DFT results

Task: estimate the DFT-r2SCAN result for L12 TiPt₃ (space group Pm-3m, no. 221).
Answer: lowest principal value of ρe-ph at 300 K from the r2SCAN functional 14.46 uOhm cm, resistivity anisotropy ρ_max/ρ_min (r2SCAN) 1, r2SCAN electron-phonon resistivity at 77 K in the Ziman approximation 2.42 uOhm cm, r2SCAN phonon-limited TCR at 300 K 0.36 % per K, Drude relaxation time at 300 K (r2SCAN) 51.7 fs and r2SCAN plasma frequency 2.56 eV

Task: estimate the DFT-HSE06 result for La₂ZnO₂I₄ (space group P-4m2, no. 115).
Answer: theoretical min. direct gap 4.04 eV

Q: What does DFT-HSE06 give for sinoite (Si₂ON₂)?
A: The theoretical min. direct gap is 6.61 eV.

Q: What does DFT-r2SCAN give for scheelite ErVO₄ (remark: 4f levels left out)?
A: The theoretical band gap is 3.05 eV.

Task: estimate the a calculation of effective masses (r²SCAN on HSE06's structure, without spin-orbit coupling) result for Li₁₁Hf₁₀O₁₂N₉ (space group Immm, no. 71).
Answer: direction-averaged hole mass 0.56 m0, electron effective mass for density of states calculations 0.91 m0, lightest principal electron mass 0.11 m0, electron effective mass in the heaviest direction 12.69 m0, vertical energy gap from the conduction band edge to the next band up 0.48 eV and hole DOS mass 1.33 m0

Q: What does DFT-r2SCAN give for magnesium zinc tungsten nitride (Mg₂ZnWN₄) (space group I-42m, no. 121)?
A: The D_calc is 5.82 g/cm^3, the decomposition energy (negative if stable) is 32 meV atom⁻¹ and the E_coh is 4.83 eV atom⁻¹.

Q: What does DFT-r2SCAN give for IrS2 (space group Pa-3)?
A: The E_f is -0.40 eV atom⁻¹.
In the lab, IrS2 (Pnma) shows a formation enthalpy of -138 kJ/mol.

Q: What does an independent-particle absorption spectrum (r²SCAN+D4, shifted to HSE06's gap) give for SbSCl (space group C2/m)?
A: The high-frequency dielectric constant ε∞ in the independent-particle approximation is 6.97, the long-wavelength birefringence in the independent-particle approximation is 0.420, the n(0) (IPA) is 2.64 and the theoretical energy of the absorption threshold above the fundamental gap is 0.50 eV.

Task: estimate the DFT-HSE06 result for LiH (space group Fm-3m).
Answer: theoretical min. direct gap 3.96 eV

Q: What does r²SCAN, from the optical spectrum give for Ba4Sb5Br2 (space group I4/mmm)?
A: The conduction-electron plasma energy is 4.61 eV.

Q: What does DD-r²SCANH with spin-orbit coupling give for radium zinc phosphide (RaZn₂P₂) (space group P-3m1, no. 164)?
A: The theoretical band gap is 1.29 eV.

Task: estimate the DFT-r2SCAN result for NaB₂AsO₆ (space group P-31c, no. 163).
Answer: magnetization M 0.00 μ_B/atom

Task: estimate the a calculation of effective masses (r²SCAN on HSE06's structure, without spin-orbit coupling) result for rubidium zinc phosphide (RbZn₄P₃) (space group P4/mmm, no. 123).
Answer: direction-averaged hole mass 0.77 m0, electron effective mass for density of states calculations 0.62 m0, lightest principal electron mass 0.17 m0, electron effective mass in the heaviest direction 38.75 m0, vertical energy gap from the conduction band edge to the next band up 1.27 eV and hole DOS mass 2.73 m0

Task: estimate the r²SCAN+rVV10 result for NaSnCl3 (space group Pna21) (remark: without LO-TO splitting).
Answer: maximum zone-center phonon frequency (no LO-TO splitting) 254 1/cm

Task: estimate the DFT-r2SCAN result for HgSbO₃ (space group P-31m, no. 162).
Answer: electron effective mass for density of states calculations 0.22 m0, lightest principal electron mass 0.14 m0, electron effective mass in the heaviest direction 0.28 m0, vertical energy gap from the conduction band edge to the next band up 4.02 eV, hole DOS mass 1.55 m0 and smallest principal effective mass of holes 0.40 m0

Q: What does DFT-r2SCAN give for the Y-Mo-Al compound YMo₂Al₄ (space group I4/mmm, no. 139)?
A: The theoretical band gap is 0.00 eV.

Task: estimate the r²SCAN+rVV10 result for the La-Ac-In compound La₂AcIn (space group Cmcm, no. 63).
Answer: volume per atom 34.0 Å³/atom

Q: What does DFT-HSE06 give for SnGe₂S₃ (space group P3m1, no. 156)?
A: The theoretical band gap is 1.42 eV.

Task: estimate the HSE06 with spin-orbit coupling result for K3TlPb4O6 (space group R3).
Answer: Rashba parameter at the valence band maximum (HSE06) 0.07 eV Å, HSE06 overall share of conduction-band-edge spins along a single axis 34 %, offset of the smallest direct gap above the band gap from the HSE06 hybrid functional with spin-orbit interaction 0.01 eV, HSE06-calculated overall uniaxial share of spin polarisation at the valence band edge 47 % and valley splitting Δv of the valence band edge at the HSE06 level 0.000 meV

Q: What does r²SCAN, for one domain at 0 K give for calcium bismuth vanadium oxide (Ca₂BiVO₆) (space group Cmc2₁, no. 36)?
A: The unsigned longitudinal piezoelectric modulus d in the c direction is 1.8 pC/N.

Q: What does at 0 K, r²SCAN give for barium zinc oxide (BaZnO₂) (space group P3₁21, no. 152)?
A: The largest component of the clamped Pockels tensor is 4.16 pm/V, the clamped (n³r)_max is 31.5 pm/V and the largest clamped electro-optic figure of merit n³r/ε with ε along the field is 2.39 pm/V.

Q: What does DFT-r2SCAN give for Li4Mg2Pd3Si3 (space group P3m1)?
A: The spectral width of the transparent region above the lowest plasmon frequency is 0.03 eV, the width of the spectral range with hyperbolic behavior is 0.00 eV, the metric chroma (C*) is 70, the color coordinate L* is 81, the a* (CIE 1976 L*a*b*) is 13 and the color coordinate b* is 69.

Task: estimate the PBEsol, Reuss's bound at 300 K result for the Hg-Tl compound Hg₃Tl₇ (space group P6₃mc, no. 186).
Answer: PBEsol Reuss bulk modulus KR at 300 K 30 GPa

Task: estimate the r²SCAN+rVV10 result for Ba3NbAs3Se (space group Pnma).
Answer: D_calc 5.29 g/cm^3, decomposition energy (negative if stable) 93 meV atom⁻¹ and E_coh 4.53 eV atom⁻¹

Q: What does DFT-r2SCAN give for sodium lithium tantalum sulfide (Na₅Li₄Ta₃S₁₂) (space group I-42m, no. 121)?
A: The modulus of rigidity is 7.6 GPa and the tensile modulus is 21 GPa.

Q: What does r²SCAN with independent particles and HSE06's gap, at long wavelengths give for ZnGeO₃ ilmenite (gap: HSE06, wavelength: 589, thickness: 500)?
A: The n(0) (IPA) is 1.92 and the long-wavelength birefringence in the independent-particle approximation is 0.024.

Task: estimate the DFT-PBEsol result for Zr2TlN (space group P63/mmc).
Answer: room-temperature resistivity 34.5 uOhm cm

Q: What does r²SCAN+rVV10 give for BiSbCl₄ (space group P2₁, no. 4)?
A: The magnetization M is 0.00 μ_B/atom.

Task: estimate the DFT-r2SCAN result for titanium molybdenum nitride (TiMoN₂) (space group P6₃/mmc, no. 194).
Answer: D_calc 7.27 g/cm^3, E_coh 6.09 eV atom⁻¹ and electronic DOS g(EF) 0.434 per eV per atom

Q: What does DFT-r2SCAN give for triclinic RbNbO₃?
A: The volume per atom is 17.5 Å³/atom.
Measurements on it find a volume of 17.24 Å³/atom (diffraction).

Q: What does PBEsol with the coupling to phonons give for Zr₂Ge₂SbTe (space group P4mm, no. 99)?
A: The Sommerfeld constant γ is 5.63 mJ/(mol K²).

Task: estimate the DFT-r2SCAN result for protactinium silicide (PaSi₃) (space group Fm-3m, no. 225) (no spin).
Answer: D_calc 7.48 g/cm^3, E_coh 5.42 eV atom⁻¹ and electronic DOS g(EF) 0.632 per eV per atom